Simulation summary

| compound | symmetry | case | functional | remark | result | observed |
|---|---|---|---|---|---|---|
| Ba3HfTi2O9 | P4/mmm | +2.25% shear strain between [100] and [001] | GGA-PBEsol | - | mean distance to the nearest neighbour 2.156 Å; shortest distance from Ti to its first shell of neighbours 1.951 Å; longest distance from Ti to its first shell of neighbours 2.030 Å | - |
| tetragonal Ruddlesden-Popper Sr3Hf2O7 | I4/mmm | -0.8% biaxial strain in the (001) plane | GGA-PBE | - | volume 14.9 Å³/atom | - |
| AuScCl4 | C2/m | - | mBJ | - | computed band gap 1.34 eV | - |
| Pt2MnGa | Fm-3m | - | MS2 | - | computed band gap 0.00 eV | - |
| thortveitite-type magnesium diarsenate | - | +1.5% equibiaxial strain in (010) | GGA-PBE | without LO-TO splitting | highest zone-center phonon 911 cm-1 | unstrained Mg2As2O7 (C2/m): highest zone-centre phonon = 1006 cm⁻¹ (powder, highest infrared absorption maximum) |
| K4SnO4 (potassium orthostannate) | P-1 | - | HSE06@PBE | - | computed band gap 3.91 eV | - |
| MgSnO2 | P4mm | - | DFT-LDA | - | volume 16.6 Å³/atom | - |
| LaTiTaO6 | Pna21 | -0.75% equibiaxial strain in (001) | GGA-PBE | - | energy relative to the unstrained cell 1.641 meV/atom; mean in-plane stress, positive in tension -2.457 GPa | - |
| Ca2FeSbO6 | P21/m | at 4.5 GPa | GGA-PBE | not the ground state | volume 11.7 Å³/atom | - |
| YScN2 | P4/mmm | - | rev-vdW-DF2 | - | volume 13.1 Å³/atom | - |
| ordered Ga0.75Al0.25P | Pmm2 | [001] axis strained uniaxially by -1% | GGA-PBE | doubtful | electron effective mass 0.31 m_e | - |
| SiCoGe | P-62m | - | GGA-PBEsol | - | formation energy 0.17 eV/atom | - |
| SiSn | Cm | - | HSE | - | computed smallest direct gap 0.514 eV | - |
| ScAg2Mg | Fm-3m | (110) in-plane biaxial strain of -3.6%, no out-of-plane cell relaxation | GGA-PBEsol | - | mean distance to the nearest neighbour 2.771 Å; shortest distance from Sc to its first shell of neighbours 2.786 Å; longest distance from Sc to its first shell of neighbours 2.836 Å | - |
| WS3 (tungsten(VI) sulfide) | Pm-3m | - | rev-vdW-DF2 | doubtful | lowest optical phonon at the zone centre (negative if imaginary) 58.18 cm⁻¹ | - |
| TaWCSi | R3m | (0001) in-plane biaxial strain of +2%, no out-of-plane cell relaxation | r²SCAN | - | density of states within about 0.2 eV of the Fermi level 0.704 states/eV per atom; mean Fermi velocity 4.226 10⁵ m/s | - |